{"compound": "WTaN2", "space_group": "P3m1, #156", "method": "PBE", "mean atomic volume [Å^3/atom]": 12.6}
{"compound": "Ba2OBr2", "space_group": "Cmmm, #65", "method": "SevenNet-0 (machine-learned potential)", "mean atomic volume [Å^3/atom]": 31.8}
{"compound": "AlPbLiP2", "space_group": "Pmmm, #47", "method": "PBEsol", "mean atomic volume [Å^3/atom]": 23.7}
{"compound": "bcc elemental tantalum", "method": "r2SCAN", "mean atomic volume [Å^3/atom]": 18.1, "measured": "volume = 18.01 Å³/atom (diffraction)"}
{"compound": "HgZn2CdSe2Te2", "space_group": "Cmm2, #35", "method": "PBE", "mean atomic volume [Å^3/atom]": 29.7}
{"compound": "Ni3Zr2Ba2O8", "space_group": "I4/mmm, #139", "method": "PBEsol", "mean atomic volume [Å^3/atom]": 13.6}
{"compound": "Al2MgCGe", "space_group": "P3m1, #156", "system": "external pressure of 6 GPa", "method": "r2SCAN", "mean atomic volume [Å^3/atom]": 14.4}
{"compound": "Ti4C3N", "space_group": "R-3m, #166", "method": "SevenNet-l3i5 (machine-learned potential)", "mean atomic volume [Å^3/atom]": 10.0}
{"compound": "W4S7Te", "space_group": "Cm, #8", "system": "uniaxial strain ∥ [100]: +0.8%", "method": "PBE+D3(BJ)", "mean atomic volume [Å^3/atom]": 18.5}
{"compound": "InScY2N4", "space_group": "C2/m, #12", "method": "LDA", "mean atomic volume [Å^3/atom]": 12.8}
{"compound": "VTi2ZrSi4", "space_group": "Pmm2, #25", "system": "external pressure of 4 GPa", "method": "PBEsol", "mean atomic volume [Å^3/atom]": 14.6}
{"compound": "AuPt", "space_group": "Fd-3m, #227", "method": "RPBE", "mean atomic volume [Å^3/atom]": 17.2}
{"compound": "zincblende tin monocarbide", "system": "external pressure of 4 GPa", "method": "PET-OMat-S (machine-learned potential)", "mean atomic volume [Å^3/atom]": 15.9}
{"compound": "Te3MoO12", "space_group": "R-3", "system": "+1% biaxial strain in the (0001) plane", "method": "PET-OMat-S (machine-learned potential)", "mean atomic volume [Å^3/atom]": 12.9}
{"compound": "beta1-ZnNi", "system": "uniaxial strain ∥ [100]: -3%", "method": "PET-OMat-S (machine-learned potential)", "mean atomic volume [Å^3/atom]": 11.9, "measured": "unstrained ZnNi (P4/mmm): volume = 12.19 Å³/atom (diffraction)"}
{"compound": "SrBi2TiO6", "space_group": "R32", "method": "AM05", "mean atomic volume [Å^3/atom]": 16.3}